## ordered Sc<sub>0.5</sub>In<sub>0.5</sub>N (space group R-3m), (0001) biaxial strain, ε = +1%
DFT-PBEsol results
lattice parameter a: 3.284 Å
unit-cell parameter c: 15.48 Å
theoretical density: 6.469 g/cm^3
avg. NN distance r<sub>NN</sub>: 2.275 Å
minimum distance from N to its nearest neighbors: 2.256 Å
maximum first-shell N–neighbour separation r<sub>max</sub>: 2.332 Å

## ordered NbW<sub>0.5</sub>Mo<sub>0.5</sub> (space group Pmm2)
WC results
atomic volume: 16.5 Å³ per atom

## AsIn<sub>2</sub>N (space group P3m1)
DFT-PBEsol results
atomic volume: 21.3 Å³ per atom

## F<sub>4</sub>Sn (space group I4/mmm)
PBE+D3(BJ) results
remark: doubtful
unit-cell parameter c: 8.159 Å
measured: a = 4.048, c = 7.93 Å (F4Sn type)

## GeS<sub>6</sub>Sn<sub>2</sub>, two-dimensional crystal
DFT (r2SCAN) results
calculated direct band gap: 1.896 eV

## NbO<sub>6</sub>Sr<sub>2</sub>Zr (space group P4/mmm)
DFT (r2SCAN) results
lattice parameter a: 4.093 Å
unit-cell parameter c: 8.200 Å
theoretical density: 5.503 g/cm^3
avg. NN distance r<sub>NN</sub>: 2.202 Å
minimum distance from O to its nearest neighbors: 2.007 Å
maximum first-shell O–neighbour separation r<sub>max</sub>: 2.093 Å

## CP<sub>5</sub>Zr<sub>6</sub> (space group C2/m)
DFT-PBEsol results
D(E) averaged from about 0.4 eV below to about 0.4 eV above E<sub>F</sub>: 0.358 states/eV per atom

## S<sub>4</sub>SnZr, two-dimensional crystal, isotropic in-plane strain of +1%
HSE06@PBE results
calculated energy band gap: 1.18 eV

## Eu<sub>2</sub>Ga<sub>10</sub>Pd (space group I4/mmm)
PBE+U results
E<sub>form</sub>: -0.44 eV atom⁻¹

## Ni3Sn2Bi2 (space group Cm), at 9 GPa
DFT-PBEsol results
D(E) averaged from about 0.2 eV below to about 0.2 eV above E<sub>F</sub>: 0.396 states/eV per atom

## ordered GeS<sub>0.5</sub>Se<sub>0.5</sub> (space group R-3m)
DFT-PBE results
E<sub>form</sub>: -0.22 eV atom⁻¹

## ordered In<sub>0.5</sub>Ga<sub>0.5</sub>Se (space group R3m)
vdW-DF-cx results
remark: without LO-TO splitting
ω<sub>max</sub>(Γ): 268 cm^-1

## Al<sub>2</sub>GaN<sub>3</sub> (space group P3m1), (0001) biaxial strain, ε = -1%
PBE0@PBE results
calculated direct band gap: 4.786 eV
measured: Al2GaN3 (alloy, P63mc): band gap = 4.87 eV (film, optical transmittance and reflectance)

## C<sub>2</sub>Hf<sub>2</sub>SiTa (space group P3m1)
PET-OMat-S (machine-learned potential) results
E<sub>form</sub>: -0.81 eV atom⁻¹

## Ga4Se3S, sheet
LAK results
electron effective mass m*: 0.31 m₀

## rutile O<sub>2</sub>Ti
DFT-PBE results
second-order elastic constant C<sub>33</sub>: 476.2 GPa
second-order elastic constant C<sub>44</sub>: 116.1 GPa
Hill-averaged Poisson ratio: 0.282
measured: C33 = 484 GPa (rutile, single crystal, 298 K, adiabatic), C44 = 123.9 GPa (rutile, single crystal), Poisson's ratio = 0.28 (296 K, purity 99.6%, sample density 4.01 g/cm3)

## Co3Ag (space group Pmmm), +3% biaxial strain in the (001) plane
EAM (force field) results
elastic strain energy: 13.37 meV/atom
average of the two in-plane principal stresses (tension taken as positive): 5.577 GPa

## C<sub>3</sub>Cr<sub>4</sub>N (space group Pm-3m)
PET-OMat-S (machine-learned potential) results
remark: not the ground state; without LO-TO splitting
ω<sub>max</sub>(Γ): 553 cm^-1

## ClCsI<sub>2</sub>Pb (space group Pmmm), under 4 GPa pressure
DFT-PBE results
lattice parameter a: 4.255 Å
b-axis lattice constant: 5.446 Å
unit-cell parameter c: 8.218 Å
theoretical density: 5.488 g/cm^3
avg. NN distance r<sub>NN</sub>: 3.129 Å
minimum distance from Pb to its nearest neighbors: 2.723 Å

## AgCl<sub>2</sub>Na (space group R-3m)
DFT-PBEsol results
E − E(P3m1 ordering): 2.460 meV/atom

## Sn2CSi (space group R3m)
PET-OMAD-S (machine-learned potential) results
E<sub>form</sub>: 0.52 eV atom⁻¹

## ordered AlP<sub>0.75</sub>As<sub>0.25</sub> (space group R3m), strained +1.5% in shear between [0001] and [11-20]
GFN1-xTB (tight binding) results
elastic strain energy: 0.460 meV/atom
shearing stress (τ): 0.460 GPa

## NiO<sub>4</sub>P (space group P3<sub>1</sub>21)
MACE-MPA-0 (machine-learned potential) results
atomic volume: 14.3 Å³ per atom

## Cd<sub>2</sub>SeTe<sub>4</sub>Zn<sub>3</sub> (space group R3m), uniaxial strain ∥ [1-100]: -2.4%, transverse dimensions constant
Stillinger-Weber (force field) results
elastic strain energy: 4.400 meV/atom
uniaxial normal stress (compression negative): -1.980 GPa